Q: What does DFT (PBEsol) give for monoclinic Cr3Fe4 (C2/m)?
A: The density of states within about 0.2 eV of the Fermi level is 0.900 states/eV per atom, the spin polarisation near the Fermi level is 23.07 % and the largest spin moment on one atom is 2.094 μB.

Q: What does DFT (PBE) give for the (11-20) surface plane of rhombohedral RuCuAl4 (R-3m) (film thickness 4.0 Å)?
A: The density of states within about 0.2 eV of the Fermi level is 0.685 states/eV per atom.

Q: What does DFT (PBEsol) give for the (10-10) surface plane of rhombohedral CdAl (R-3m) (film thickness 4.3 Å) (remark: doubtful)?
A: The density of states within about 0.2 eV of the Fermi level is 0.457 states/eV per atom.

Task: estimate the DFT (PBE) result for the (010) surface plane of orthorhombic IrNiSi2 (Pmc21) (film thickness 17.9 Å).
Answer: density of states within about 0.2 eV of the Fermi level 0.332 states/eV per atom

Q: What does RPBE give for the (11-20) surface of CoCu (P-6m2) (7.4 Å film)?
A: The density of states within about 0.2 eV of the Fermi level is 0.995 states/eV per atom, the spin polarisation near the Fermi level is -72.25 % and the largest spin moment on one atom is 1.801 μB.

Q: What does vdW-DF give for the (10-10) surface plane of trigonal TaMoN2 (P-3m1) (film thickness 10.0 Å)?
A: The density of states within about 0.2 eV of the Fermi level is 0.410 states/eV per atom.

Task: estimate the DFT (PBEsol) result for cubic Ni (Fm-3m).
Answer: density of states within about 0.2 eV of the Fermi level 1.734 states/eV per atom, mean Fermi velocity 2.784 10⁵ m/s, spin polarisation near the Fermi level -79.53 % and largest spin moment on one atom 0.629 μB
Measurements on it find an ordered moment of 0.6 μB (for Ni, reduced to saturation at 0 K).

Q: What does DFT (PBE) give for the (101) surface plane of tetragonal ScV4N5 (P4/mmm) (film thickness 5.6 Å) (remark: doubtful: the cells may differ in a second way, such as a distortion that only some of them made, so their differences needn't come from the stated change)?
A: The density of states within about 0.2 eV of the Fermi level is 0.708 states/eV per atom.

Q: What does DFT-LDA give for a sheet of HfSn3Se8 (P2/m) (1 layer)?
A: The density of states within about 0.2 eV of the Fermi level is 0.110 states/eV per atom.

Task: estimate the DFT-LDA result for the (001) surface plane of lacunar spinel V4GaS8 (F-43m) (film thickness 14.4 Å).
Answer: density of states within about 0.2 eV of the Fermi level 0.679 states/eV per atom, spin polarisation near the Fermi level 10.00 % and largest spin moment on one atom 0.542 μB

Q: What does DFT (PBEsol) give for the (010) surface plane of orthorhombic Ta2NbC3 (Immm) (film thickness 6.7 Å) (remark: doubtful)?
A: The density of states within about 0.2 eV of the Fermi level is 0.366 states/eV per atom.

Q: What does WC give for D0a TaNi3?
A: The density of states within about 0.2 eV of the Fermi level is 0.609 states/eV per atom.

Task: estimate the WC result for WMo2 (Fmmm).
Answer: density of states within about 0.2 eV of the Fermi level 0.550 states/eV per atom and mean Fermi velocity 7.576 10⁵ m/s

Task: estimate the r2SCAN meta-GGA result for the (010) surface of NiCuAl (Imm2) (5.0 Å film).
Answer: density of states within about 0.2 eV of the Fermi level 0.454 states/eV per atom

Q: What does DFT-LDA give for the (110) surface plane of cubic Li3Cd (Fm-3m) (film thickness 9.3 Å)?
A: The density of states within about 0.2 eV of the Fermi level is 0.559 states/eV per atom.

Task: estimate the optB88-vdW result for orthorhombic RuNbO4 (Cmmm).
Answer: density of states within about 0.2 eV of the Fermi level 0.662 states/eV per atom

Task: estimate the DFT-LDA result for HfTaSe2Te2 (Pm).
Answer: density of states within about 0.2 eV of the Fermi level 0.461 states/eV per atom

Task: estimate the DFT (PBE) result for the (101) surface plane of tetragonal CoPtSi4 (P4/mmm) (film thickness 9.6 Å).
Answer: density of states within about 0.2 eV of the Fermi level 0.217 states/eV per atom

Task: estimate the DFT (PBEsol) result for a (100) thin film of IrPtSi2 (≈7-Å-thick layer with the outermost Ir substituted by Ru, indices in the ordered crystal's lattice basis).
Answer: density of states within about 0.2 eV of the Fermi level 0.522 states/eV per atom

Task: estimate the r2SCAN meta-GGA result for a (10-10) thin film of AuZnGa (≈12-Å-thick layer with the outermost Au substituted by Ag, indices in the ordered crystal's lattice basis).
Answer: density of states within about 0.2 eV of the Fermi level 0.322 states/eV per atom

Q: What does DFT-LDA give for the (010) surface plane of orthorhombic NbMo (Cmmm) (film thickness 9.1 Å)?
A: The density of states within about 0.2 eV of the Fermi level is 0.905 states/eV per atom.

Q: What does DFT (PBE) give for Pt3Au (Pm-3m)?
A: The density of states within about 0.2 eV of the Fermi level is 1.097 states/eV per atom.

Task: estimate the r2SCAN meta-GGA result for hexagonal FeCo2 (P-6m2).
Answer: density of states within about 0.2 eV of the Fermi level 0.991 states/eV per atom, spin polarisation near the Fermi level -74.50 % and largest spin moment on one atom 2.679 μB

Q: What does r2SCAN meta-GGA give for the (10-10) surface plane of hexagonal MoN (P63/mmc) (film thickness 9.9 Å)?
A: The density of states within about 0.2 eV of the Fermi level is 0.478 states/eV per atom.

Task: estimate the DFT (PBE) result for hexagonal TiSi (P63/mmc) (remark: doubtful).
Answer: density of states within about 0.2 eV of the Fermi level 0.499 states/eV per atom

Task: estimate the r2SCAN meta-GGA result for the (110) surface plane of orthorhombic MnFe2Ni3 (Pmmm) (film thickness 4.0 Å).
Answer: density of states within about 0.2 eV of the Fermi level 0.706 states/eV per atom, spin polarisation near the Fermi level -54.26 % and largest spin moment on one atom 3.838 μB

Q: What does DFT (PBE) give for the (001) surface of rock-salt YBi (Fm-3m) (9.5 Å film)?
A: The density of states within about 0.2 eV of the Fermi level is 0.143 states/eV per atom.

Task: estimate the DFT (PBE) result for the (110) surface plane of tetragonal Ni3Cu2Al5 (P4/mmm) (film thickness 8.3 Å).
Answer: density of states within about 0.2 eV of the Fermi level 0.397 states/eV per atom

Task: estimate the optB88-vdW result for orthorhombic PdNiGe2 (Pmn21).
Answer: density of states within about 0.2 eV of the Fermi level 0.332 states/eV per atom

Q: What does DFT (PBEsol) give for the (0001) surface plane of 4H-Ag (film thickness 7.2 Å)?
A: The density of states within about 0.2 eV of the Fermi level is 0.307 states/eV per atom.

Task: estimate the DFT (PBEsol) result for the (110) surface plane of cubic TiCo (Pm-3m) (film thickness 16.6 Å) (remark: doubtful).
Answer: density of states within about 0.2 eV of the Fermi level 0.958 states/eV per atom and largest spin moment on one atom 0.690 μB

Task: estimate the DFT-LDA result for the (110) surface plane of cubic TaMnIrAl (F-43m) (film thickness 8.5 Å) (remark: doubtful).
Answer: density of states within about 0.2 eV of the Fermi level 0.870 states/eV per atom